| crystal | symmetry | system | functional | remark | result | measured |
|---|---|---|---|---|---|---|
| pyrite-type silicon diphosphide | Pa-3, cubic | - | LDA | - | volume 15 Å³/atom | volume 15.28 Å³/atom (diffraction) |
| La2PdCu | P4/mmm | - | r²SCAN | - | density 7.596 g/cm³; mean distance to the nearest neighbour 3.164 Å; lattice constant a 3.679 Å; lattice constant c 7.230 Å; mean distance from the Pd site to its 14 nearest neighbours 3.383 Å | - |
| rhombohedral LaYCu2O6 | R32, rhombohedral | - | HSE06 | doubtful: the cell and its end members may not have kept one structure | energy of mixing from LaCuO3 and YCuO3 in the R-3c structure 10.61 meV/atom | - |
| trigonal GaAl2As2Sb | P3m1, trigonal | - | HSE06 | - | computed smallest direct gap 0.651 eV; hole mass (harmonic mean over directions) 0.207 m_e; shear modulus (Hill average) 39.85 GPa; Young's modulus (Hill average) 99.45 GPa; elastic constant C11 123.9 GPa; elastic constant C12 38.05 GPa | - |
| Hf3Ge3N8 | R-3m | - | r2SCAN+D3(BJ)-ATM | - | formation energy -0.9 eV/atom | - |
| alpha-elemental boron | R-3m, rhombohedral | uniaxial ε_[11-20] = +2.25%, ε⊥ = 0 | r²SCAN | without LO-TO splitting | highest zone-center phonon 1173 cm-1 | - |
| tetragonal W3ZrTi2N6 | P4/mmm, tetragonal | - | r²SCAN | - | volume 10 Å³/atom | - |
| tetragonal Au2BrI | P-42_1m, tetragonal | at 0.5 GPa | HSE06+D3(BJ) | doubtful: the k-points may have missed a band edge, or a crossing of bands | computed band gap 2.5 eV | - |
| tetragonal K2BaPtO4 | I-4m2, tetragonal | - | r2SCAN+D3(BJ)-ATM | - | formation energy -1.6 eV/atom | - |
| RbTlSn2Cl6 | R3 | on the lattice of RbTlPb2Cl6 | HSE06 | - | computed smallest direct gap 3.268 eV | - |
| tetragonal AlTiPt6 | P4/mmm, tetragonal | - | SevenNet-0 (machine-learned potential) | - | formation energy -0.8 eV/atom | - |
| tetragonal B2NP | P-4m2, tetragonal | at 6 GPa | r²SCAN | - | volume 8 Å³/atom | - |
| BaZnOTe | P63mc | - | PET-OMAD-S (machine-learned potential) | - | elastic constant C44 23.19 GPa; Poisson's ratio (Hill average) 0.282; longitudinal speed of sound in a polycrystal 3.641 km/s; transverse speed of sound in a polycrystal 2.007 km/s; elastic Debye temperature 227.5 K | - |
| ScPdCu | Cmcm | - | BLYP | doubtful: it includes the strain energy of another functional's geometry | formation energy -0.6 eV/atom | - |
| chalcopyrite AIS | I-42d, tetragonal | -1% [100] uniaxial strain | HSE06 | - | lowest optical phonon at the zone centre (negative if imaginary) 38.34 cm⁻¹ | - |
| cubic BaMg4La | F-43m, cubic | - | PET-OMat-S (machine-learned potential) | - | lowest optical phonon at the zone centre (negative if imaginary) 24.24 cm⁻¹ | - |
| Ta2W3Nb2 | R-3m | - | PET-MAD-S 1.6 (machine-learned potential) | - | formation energy -0.1 eV/atom | - |
| MnFePt2Ni4 | C222 | - | r2SCAN+rVV10 | - | density of states within about 0.4 eV of the Fermi level 0.782 states/eV per atom; spin polarisation near the Fermi level -55.60 %; largest spin moment on one atom 3.730 μB | - |
| orthorhombic TiSi3O8 | Pmmm, orthorhombic | - | LDA | - | volume 8 Å³/atom | - |
| PtSeO4 | I-4 | - | PET-MAD-S 1.6 (machine-learned potential) | - | bulk modulus 58 GPa | - |
| orthorhombic Al2GaBAs4 | Pmm2, orthorhombic | - | PBEsol | - | formation energy -0.2 eV/atom | - |
| tetragonal Cs2PbCl2At2 | I4/mmm, tetragonal | at 1.5 GPa | PBEsol | - | static dielectric constant 10 | - |
| monoclinic PbCl4 (plumbic chloride) | C2/c, monoclinic | - | MACE-MPA-0+D3(BJ) (machine-learned potential) | - | volume 30 Å³/atom | volume 30.40 Å³/atom (150 K, diffraction) |
| monoclinic Sr2CdPAs | P2_1/m, monoclinic | - | PBEsol | doubtful | static dielectric constant 22 | - |
| orthorhombic Ba4BiCl5 | Immm, orthorhombic | - | DD-PBE0 | - | computed smallest direct gap 2.476 eV | - |
| orthorhombic Ba2F5 | Ibam, orthorhombic | - | HSE06 | - | density of states within about 0.4 eV of the Fermi level 0.292 states/eV per atom | - |
| cubic CuO (copper(II) oxide) | F-43m, cubic | -1.2% [110] uniaxial strain | MACE-MPA-0 (machine-learned potential) | - | volume 12 Å³/atom | unstrained CuO (C2/c): volume 10.13 Å³/atom (diffraction) |
| rhombohedral AsP3 | R3, rhombohedral | - | PBE0 | - | computed band gap 2.5 eV | - |
| La4InAgS8 | F-43m | - | PET-OMAD-S (machine-learned potential) | - | formation energy -1.5 eV/atom | - |
| Ti6Nb3NiPd2 | Cmmm | - | r²SCAN | - | mean distance from Ni to its 8 nearest neighbours 2.708 Å | - |
| orthorhombic Ir2NiAgAl4 | Cmmm, orthorhombic | - | HSE06 | - | volume 14 Å³/atom | - |
| orthorhombic VNiIrPt | Pmmm, orthorhombic | - | PBEsol+SOC | - | magnetic moment 0.1 μB/atom | - |